{"formula": "NbW₂S₄Te₂", "sg": "Cm", "xc": "BEEF-vdW", "energy of formation [eV per atom]": -0.6}
{"formula": "Mo₂GeSi₃", "sg": "Amm2", "xc": "WC", "volume [Å³ per atom]": 14}
{"formula": "Hf4PtZn", "sg": "P4/mmm", "xc": "DFT (PBEsol)", "volume [Å³ per atom]": 19}
{"formula": "Ga₂Al₂PSb₃", "sg": "Cm", "xc": "hybrid DFT (HSE06)", "calculated band gap [eV]": 1.1}
{"formula": "In3P2Sb", "sg": "Cm", "xc": "PET-OMAD-S (machine-learned potential)", "volume [Å³ per atom]": 28}
{"formula": "PdNi₂InSb", "sg": "P3m1", "case": "at 10 GPa", "xc": "DFT (r2SCAN)", "remark": "without LO-TO splitting", "top optical phonon [cm⁻¹]": 302}
{"formula": "Be2CuAlS4", "sg": "I-42m", "xc": "PET-MAD-S 1.6 (machine-learned potential)", "energy of formation [eV per atom]": -1.1}
{"formula": "Bi₃AsS₂Se₄", "sg": "Cm", "xc": "r2SCAN+D3(BJ)", "calculated band gap [eV]": 0.6}
{"formula": "Nb₃C", "sg": "Immm", "xc": "SevenNet-0 (machine-learned potential)", "remark": "doubtful: the cell is unstable against strain in DFT", "shear modulus (Hill average) [GPa]": 43.90, "Young's modulus (Hill average) [GPa]": 121.9, "Poisson's ratio (Hill average)": 0.389, "longitudinal speed of sound in a polycrystal [km/s]": 5.590, "transverse speed of sound in a polycrystal [km/s]": 2.387, "elastic Debye temperature [K]": 321.0}
{"formula": "NaS", "sg": "Cmce", "xc": "DFT (r2SCAN)", "volume [Å³ per atom]": 23, "experiment": "NaS (R-3m): volume = 26.23 Å³/atom (diffraction)"}
{"formula": "Zr2RuSi2", "sg": "Immm", "xc": "hybrid DFT (HSE06)", "density of states within about 0.2 eV of the Fermi level [states/eV per atom]": 0.425}
{"formula": "Lu2MnCo2", "sg": "Immm", "case": "on the lattice of Y2MnCo2", "xc": "DFT (r2SCAN)", "calculated band gap [eV]": 0.0}
{"formula": "zincblende NiN", "case": "on the lattice of MnN", "xc": "r2SCAN+rVV10", "net moment [μB per atom]": 0.0}
{"formula": "Ni₃PtAl₈", "sg": "Pm-3m", "xc": "DFT (PBEsol)", "transverse speed of sound in a polycrystal [km/s]": 3.211, "elastic Debye temperature [K]": 429.4}
{"formula": "MoN₂F₄", "sg": "P-1", "case": "-1.6% uniaxial strain along [100]", "xc": "LDA+SOC", "largest spin moment on one atom [μB]": 1.679, "largest orbital moment on one atom, in size [μB]": 0.183}
{"formula": "YZnAsO", "sg": "P4/nmm", "xc": "DFT (r2SCAN)", "energy of formation [eV per atom]": -2.0}